DFT results

ScAlN2 [I41/amd], -4.5% biaxial strain in the (110) plane, other dimensions held
functional: PBEsol
calculated E_gap: 0.49 eV

In4Sn2TeS [I-4], on the lattice of Ga4Sn2TeS
functional: OFR2
calculated E_gap: 0.69 eV

rhombohedral Ga5N4P [R3m, No. 160]
functional: TM
calculated E_gap: 0.00 eV

rhombohedral GaIn4As2Sb3 [R3m, No. 160]
functional: HISS
calculated E_gap: 0.25 eV

CsRbCaH4 [I4mm], +4.5% shear strain between [100] and [001]
functional: MGGAC
calculated E_gap: 3.98 eV

orthorhombic PdF4 [Fdd2, No. 43], (001) biaxial strain, ε = +1.6%
functional: optB88-vdW
calculated E_gap: 0.81 eV

orthorhombic In2Se [Cmcm, No. 63], same cell size and shape as In2Te
functional: HSE06
calculated E_gap: 0.00 eV

cubic W5Ti3 [Im-3m, No. 229]
functional: HISS
calculated E_gap: 0.00 eV

orthorhombic ZnAgSc2 [Cmcm, No. 63]
functional: HSE06
calculated E_gap: 0.00 eV

tetragonal Zn2Cu4Y [I4/mmm, No. 139], (001) biaxial strain, ε = +2.25%
functional: BLYP
calculated E_gap: 0.00 eV

Cd3HgZn2Se6 [P3m1]
functional: HSE06
calculated E_gap: 1.17 eV

rhombohedral ordered In0.2Ga0.8P [R3m, No. 160]
functional: HSEsol
calculated E_gap: 1.89 eV

trigonal AuLa2 [P-3m1, No. 164], same cell size and shape as La2Ir
functional: HSE06
calculated E_gap: 0.00 eV

ZrPtGe [F-43m], -4.5% biaxial strain in the (001) plane, other dimensions held
functional: AM05
calculated E_gap: 1.27 eV

trigonal K2Rb3CsAs2 [P3m1, No. 156], 3 GPa
functional: HISS
calculated E_gap: 0.99 eV

rhombohedral HfTeH2 [R-3m, No. 166], same cell size and shape as HfSeH2
functional: LDA
calculated E_gap: 0.00 eV

hexagonal Ag3In2Sr [P6/mmm, No. 191]
functional: SCAN
calculated E_gap: 0.00 eV

hexagonal Ag5Ti [P-62m, No. 189], same cell size and shape as ScAg5
functional: SOGGA11
calculated E_gap: 0.00 eV

orthorhombic ZnSrO2 [Cmcm, No. 63], same cell size and shape as BaZnO2
functional: HSE06
calculated E_gap: 3.14 eV
experimental value: ZnSrO2 (Pnma): band gap = 3.95 eV (nanostructure, optical absorption edge)

rhombohedral ordered MgS0.5Te0.5 [R3m, No. 160]
functional: PBEsol
calculated E_gap: 1.38 eV

rhombohedral Bi3AsTe6 [R3m, No. 160]
functional: GW (G0W0@HSE06)
calculated E_gap: 0.60 eV

cubic AlIrOsZr [F-43m, No. 216], same cell size and shape as TiOsIrAl
functional: vdW-DF
calculated E_gap: 0.46 eV

MoPt2-type Pt2W, +3% (001) biaxial strain, out-of-plane dimension fixed
functional: HSE06
calculated E_gap: 0.00 eV

rhombohedral AuBa2P [R3m, No. 160]
functional: GW (G0W0@r²SCAN)
calculated E_gap: 1.39 eV